| Compound | Symmetry | System | Theory | Remark | Result | measured |
|---|---|---|---|---|---|---|
| Heusler FeCo2Si | - | (001) biaxial strain, ε = -1% | GGA-PBE | - | density of states within about 0.2 eV of the Fermi level 0.780 states/eV per atom; mean Fermi velocity 2.857 10⁵ m/s; spin polarisation near the Fermi level -54.06 %; largest spin moment on one atom 2.823 μB | unstrained FeCo2Si (L2_1 full Heusler, Fm-3m): ordered moment = 2.6 μB (for Fe, 300 K, XMCD at L2) |
| 1T-TaS2 | - | under 8 GPa pressure | r2SCAN+rVV10 | - | volume 17.3 Å³ per atom | TaS2 (Fmm2) at ambient pressure: volume = 35.06 Å³/atom (diffraction) |
| Sr2CP2Cl2 | C2/m | (001) biaxial strain, ε = -1% | PET-OMat-S+D3(BJ) (machine-learned potential) | without LO-TO splitting | highest zone-center phonon frequency 1309 cm⁻¹ | - |
| NiAl2In | P2/m | under biaxial strain of +2.4% in the (001) plane, other dimensions fixed | GGA-PBE | - | mean in-plane stress, positive in tension 3.563 GPa | - |